Simulation summary

At the DFT-PBE level, MnFePtNi [Pmmm, #47] ([100] axis strained uniaxially by +2.4%) shows an atomic volume of 13.1 Å³/atom.

At the Tersoff (force field) level, SiGe [P6_3/mmc, #194] ([11-20] axis strained uniaxially by +1.2%) shows an atomic volume of 21.4 Å³/atom.

According to DFT-PBE, KYS2 [R-3m, #166] has an atomic volume of 26.2 Å³/atom. Experiment gives KYS2 (R-3m) a volume of 25.54 Å³/atom (293 K, diffraction).

According to DFT-r2SCAN, HfNi2Si2 [I4/mmm, #139] (-1% isotropic strain within the (001) plane) has an atomic volume of 13.2 Å³/atom.

At the DFT-PBEsol level, CdMg4S5 [R3m, #160] shows an atomic volume of 23.0 Å³/atom.

At the vdW-DF-cx level, Ta2WCo9 [R3m, #160] ([0001] axis strained uniaxially by -0.75%) shows an atomic volume of 11.5 Å³/atom.

According to DFT-PBE, CdZn3Se4 [Amm2, #38] has an atomic volume of 25.0 Å³/atom.

At the Stillinger-Weber (force field) level, Cd2Zn2Se3Te [Cm, #8] (-3% isotropic strain within the (001) plane) shows an atomic volume of 25.6 Å³/atom.

At the DFT-PBEsol level, Co3NiSi8 [C2/m, #12] (-1.5% isotropic strain within the (100) plane) shows an atomic volume of 12.3 Å³/atom.

At the DFT-PBE level, Sc3AlN4 [Pm, #6] shows an atomic volume of 12.8 Å³/atom.

At the PET-MAD-S 1.6 (machine-learned potential) level, CV2 [P-3m1] shows an atomic volume of 10.7 Å³/atom. When CV2 (Pbcn) is measured, the volume is 10.99 Å³/atom (diffraction).

According to DFT-PBEsol, CoRu [R-3m, #166] (remark: not the ground state) has an atomic volume of 11.9 Å³/atom.

At the PET-OMat-S (machine-learned potential) level, Hf3ZrC4 [R-3m] (-1.5% uniaxial strain along [0001]) shows an atomic volume of 12.6 Å³/atom.

At the DFT-PBEsol level, InGaAs2 [Cm, #8] (-1% isotropic strain within the (001) plane) shows an atomic volume of 25.0 Å³/atom.

According to PBE+D4, CuSe3 [P4/mmm] has an atomic volume of 20.9 Å³/atom.

According to DFT-r2SCAN, FePtPd2 [Fm-3m, #225] (under an applied pressure of 8 GPa) has an atomic volume of 14.2 Å³/atom.